Calculated properties

We ran r²SCAN+rVV10 on tetragonal LiFeF4 (lithium iron fluoride) (I41md) and found that its largest altermagnetic splitting is 0.59 eV, its mean altermagnetic splitting is 0.106 eV and its lead of the best altermagnetic order over the best other is 29.1 meV per magnetic atom.
When VMnOsSi (F-43m) is calculated with GGA-PBE, the magnetic moment is 0.00 μB per atom.
We ran r²SCAN+U on KV4O10 (C2/m) and found that its formation energy is -2.38 eV per atom.
We ran GGA-PBE on PrCuOSe (P4/nmm) (remark: 4f moments left out) and found that its magnetic moment is 0.00 μB per atom.
When rhombohedral Ra2LuNbO6 (radium lutetium niobium oxide) (R-3m) is calculated with r²SCAN, the formation energy is -3.30 eV per atom.
We ran r²SCAN on tetragonal NaLi2TaTe4 (sodium lithium tantalum telluride) (P-42m) and found that its density is 3.61 g/cm³, its energy above competing phases is 43 meV/atom and its cohesive energy is 3.44 eV/atom.
We ran HSE on rhombohedral HfTa3O6 (hafnium tantalum oxide) (R-3) and found that its calculated least direct gap is 2.21 eV.
We ran r²SCAN+U on rhombohedral B2 Fe1 O6 Y1 (R-3) and found that its formation energy is -2.81 eV per atom.
We ran r²SCAN on orthorhombic K3BaFeO3 (potassium barium iron oxide) (Cmcm) and found that its formation energy is -1.61 eV per atom.
When hexagonal rubidium acetylide (Rb2C2) (P-62m) is calculated with r²SCAN, the magnetic moment is 0.00 μB per atom.
When cubic MnTi3N4 (manganese titanium nitride) (Pm-3m) is calculated with r²SCAN, the volume is 9.4 Å³ per atom.
We ran HSE on orthorhombic lithium bismuthate (LiBiO3) (Pnna) and found that its calculated band gap is 2.28 eV. Measurements on LiBiO3 (Pccn) find an optical gap of 1.8 eV (diffuse reflectance).
When ZrFeSi3 (Cmmm) is calculated with GGA-PBE, the shear modulus is 77 GPa and the Young's modulus is 196 GPa.
We ran r²SCAN on RbInS2 (I4/mcm) and found that its volume is 27.8 Å³ per atom. Experimentally, RbInS2 (C2/c) has a volume of 29.33 Å³/atom (diffraction).
When eta-Hf3N2 (R-3m) is calculated with r²SCAN, the volume is 13.9 Å³ per atom.
We ran r²SCAN+U on monoclinic Ba1 Fe1 O8 S2 (C2/m) and found that its largest atomic moment is 3.46 μB, its magnetisation is 0.00 T and its lead of parallel spins over the best other order is -1 meV per magnetic atom.
When CdAu2F8 (P422) is calculated with r²SCAN, the density is 6.49 g/cm³ and the cohesive energy is 2.88 eV/atom.
When orthorhombic Cl1 N1 Zn2 (Pna21) is calculated with HSE, the calculated band gap is 3.54 eV. Measurements on Cl1 N1 Zn2 (Pna21) find a band gap of 3.21 eV.
We ran HSE on monoclinic Ba1 Ge1 H3 (C2) and found that its formation energy is -0.33 eV per atom.
We ran GGA-PBE on TaRh2B2 (P31) and found that its volume is 11.4 Å³ per atom.
We ran r²SCAN+U on cubic perovskite strontium ferrate(IV) (Pm-3m) and found that its energy to give off O2 is 0.94 eV per molecule and its mass that the first step gives off as O2 is 2.1 %.
We ran r²SCAN+U+rVV10 on triclinic FeTiF8 (iron titanium fluoride) (P-1) and found that its density is 3.47 g/cm³ and its energy above competing phases is 43 meV/atom.
We ran r²SCAN on orthorhombic BaZn2P2 (barium zinc phosphide) (Pnma) and found that its magnetic moment is 0.00 μB per atom.
We ran r²SCAN on Co2ZrGe (Fm-3m) and found that its density is 8.51 g/cm³, its cohesive energy is 5.18 eV/atom and its states at Fermi level is 0.183 per eV per atom.